Simulation summary

According to DFT (LDA), the (110) face of B2 CoAl (thickness t = 7.9 Å) has a mean NN distance of 2.386 Å, a slab thickness between the outermost nuclei of 6.144 Å and a minimum distance between any two atoms of 2.353 Å. At the DFT (PBE) level, a neutral Ge vacancy (7-fold site) in hexagonal Pt4Ge3Si3 (P-6m2) (30-atom cell, chemical potentials of the pure elements) shows a formation enthalpy of 0.65 eV. At the PBE+D3(BJ) level, a sheet of Sn3S2Se4 (Cm) (2 layers) (remark: doubtful) shows an EA of 5.12 eV. According to DFT (r2SCAN), the (11-20) surface of Al5As4Sb (R3m) (8.2 Å film) has an ionization potential of 5.41 eV. According to DFT (PBEsol), hexagonal titanium tantalum silicide TiTaSi2 (P-6m2) has a single-crystal elastic constant C33 of 352.7 GPa, a single-crystal elastic constant C44 of 123.8 GPa and a Poisson's ratio νH in the Hill approximation of 0.328. According to DFT (PBE), the (110) face of quaternary Heusler VFeCoSi (thickness t = 6.0 Å) has an average DOS within approximately ±0.2 eV of the Fermi level of 0.820 states/eV per atom, a spin polarization ratio near the Fermi energy of 1.95 % and a maximum site-projected spin moment of 0.664 Bohr magnetons. According to DFT (PBE), the (100) face of monoclinic manganese iron germanide MnFeGe2 (P21) (thickness t = 4.6 Å) has a net magnetization of 1.14 μB per atom. According to HSE06@PBE, the (11-20) face of rhombohedral HfSiC2 (R3m) (thickness t = 8.3 Å) has a calculated Eg (direct) of 1.582 eV. At the DFT (PBE) level, a neutral Sb vacancy in cubic K3Sb (Fm-3m) (supercell of 32 atoms, under potassium-rich conditions) (remark: doubtful: it includes the strain energy of another functional's geometry) shows a formation enthalpy of 1.70 eV. At the DFT (PBE) level, a 2D sheet of alpha-SnSe (Pnma) (1 ML) shows an ionization potential of 4.33 eV. When SnSe (orthorhombic (GeS-type, Pnma)) is measured, the ionisation energy is 4.92 eV ((100) face, XPS secondary cut-off). According to DFT (LDA), the (11-20) face of trigonal AlBN2 (P3m1) (thickness t = 10.0 Å) has a calculated Eg (direct) of 2.729 eV. According to PET-MAD-S 1.6 (machine-learned potential), the (010) face of monoclinic Bi3SbSe2Te4 (Cm) (thickness t = 4.3 Å) has a surface energy γ of 0.21 J/m^2. At the MACE-MPA-0 (machine-learned potential) level, a neutral Lu vacancy (7-fold site) in LuAlO3 (Cm) (30-atom cell, from the pure elements) shows a formation enthalpy of 11.48 eV. According to DFT (LDA), the neutral O interstitial in hexagonal WMoS2Se2 (P-6m2) (24-atom host supercell) has a calculated maximum bandgap in the neighbourhood of the Fermi energy of 0.682 eV and a calculated energy separation between the highest filled and lowest empty states of 0.682 eV. Experiment gives WMoS2Se2 (alloy, P63/mmc) an optical gap of 1.74 eV (nanostructure, UV-Vis absorbance). At the DFT (LDA) level, trigonal In2PSb (P3m1) shows a wavenumber of the lowest-lying optical phonon at the Brillouin zone centre (negative if imaginary) of 32.15 1/cm. At the r²SCAN+D3(BJ) level, a 2D sheet of 1T-HfSe2 (P-3m1) (1 ML) shows a heat of formation of -1.48 eV/atom. According to DFT (PBE), cubic magnesium chromium selenide MgCr2Se4 (Fd-3m) has a net magnetization of 0.86 μB per atom. According to PBE+D3(BJ), monoclinic In8Te2Se5S (Pm) has a unit cell dimension a of 9.639 Å, a lattice parameter b of 4.099 Å, a lattice constant c of 12.67 Å, a density of 5.445 g/cm³, a mean NN distance of 2.665 Å and a conventional unit-cell parameter β of 102.7 °. According to DFT (r2SCAN), a neutral Ga vacancy in tetragonal scandium gallium aluminum nitride Sc2GaAlN4 (I-4) (32-atom host supercell) (remark: doubtful) has a total magnetization of the cell of 1 Bohr magnetons. At the PET-OMat-S (machine-learned potential) level, B on the Si site (next to 4 Si) in hexagonal SiGe (P-6m2) (1 out of 16) shows a substitution energy of 0.82 eV. At the DFT (PBEsol) level, rhombohedral magnesium zinc telluride MgZnTe2 (R3m) shows a mean atomic volume of 30.6 Å³ per atom. According to DFT (r2SCAN), a slab model of the (010) surface of titanium vanadium sulfide TiVS2 (ca. 12 Å thick, in the ordered crystal's own setting) has an E_vac − EF of 3.01 eV. According to PET-OMat-S (machine-learned potential), a neutral In vacancy (site 2 of 3) in trigonal In3Al3N4P2 (P3m1) (36-atom cell, chemical potentials of the pure elements) has a formation enthalpy of -0.51 eV. According to PBE+D3(BJ), rhombohedral indium gallium selenide InGaSe2 (R3m) has a wavenumber of the lowest-lying optical phonon at the Brillouin zone centre (negative if imaginary) of 48.12 1/cm.